compound	symmetry	experimental value	functional	average volume per atom [A^3/atom]
PbSiGe2	Amm2, No. 38	-	PET-MAD-S 1.6 (machine-learned potential)	26.4
GeP	R3m	GeP (C2/m): volume = 20.75 Å³/atom (90 K, diffraction)	rVV10	22.6
LaFI2	P63/mmc, No. 194	-	HSE06+D3	31.9
IrPt2S6	C2/m	-	rVV10	19.9
YHf4Ru5	P4/mmm, No. 123	-	PBEsol	17.0
CaMgAu4In2	R-3m, No. 166	-	PET-OMat-S (machine-learned potential)	20.8
Cs2PdAuO4	Amm2, No. 38	-	r2SCAN	24.4
Au2Ag8In	C2/m, No. 12	-	r2SCAN	17.7